CHGNet 0.3.0+D3(BJ) (machine-learned potential) run on W3MoS8 (space group Pmm2) finished: volume = 18 Å³ per atom
DFT (LDA) run on D022 VNi3, at a pressure of 3 GPa finished: density of states within about 0.2 eV of the Fermi level = 0.636 states/eV per atom, mean Fermi velocity = 2.838 10⁵ m/s
DFT-PBE run on BaGe (space group P63/mmc), started as NiAs type finished: density of states within about 0.2 eV of the Fermi level = 0.975 states/eV per atom, mean Fermi velocity = 4.323 10⁵ m/s, energy relative to the Cmcm structure = 524.2 meV/atom
PBE+D2 run on rock-salt aluminium nitride, -0.8% isotropic strain within the (111) plane finished: volume = 8 Å³ per atom [expt.: unstrained AlN (P63mc): volume = 10.43 Å³/atom (diffraction)]
DFT-PBEsol run on Zr4In2BO (space group P-3m1), at a pressure of 2 GPa finished: lattice constant a = 3.373 Å, lattice constant c = 14.50 Å, density = 7.224 g/cm³, mean distance to the nearest neighbour = 2.489 Å, shortest distance from In to its first shell of neighbours = 3.066 Å, longest distance from In to its first shell of neighbours = 3.373 Å
optB88-vdW run on PbZnTe2 (space group P3m1) finished: lowest optical phonon at the zone centre (negative if imaginary) = 40.90 cm⁻¹
DFT-PBEsol run on ordered In0.5Ga1.5O3 (space group R3), under uniaxial strain of -2.25% in the [0001] direction finished: hole mass (harmonic mean over directions) = 1.701 m_e, energy relative to the unstrained cell = 4.098 meV/atom, uniaxial stress, positive in tension = -5.277 GPa
DFT-PBEsol run on InPd6Au (space group P4/mmm) finished: volume = 15 Å³ per atom
DFT-r2SCAN run on Li4Ga4SSe7 (space group P3m1), in the In4Ga4SSe7 lattice finished: calculated band gap = 0.2 eV
rev-vdW-DF2 run on PbHgS2 (space group P-6m2) finished: calculated band gap = 0.0 eV
AM05 run on Mg3Cd3S4Se2 (space group Cm), +1.12% [010]/[001] shear strain finished: hole mass (harmonic mean over directions) = 0.493 m_e
GFN1-xTB (tight binding) run on ordered GaP0.5As0.5 (space group Pmc21), +3.6% uniaxial deformation along [010], cell otherwise fixed finished: energy relative to the unstrained cell = 9.830 meV/atom, uniaxial stress, positive in tension = 3.667 GPa